crystal & functional & volume [A^3/atom] & experimental value \\
\hline
rhombohedral GeSe & rev-vdW-DF2 & 23.1 & GeSe (Pnma): volume = 22.91 Å³/atom (diffraction) \\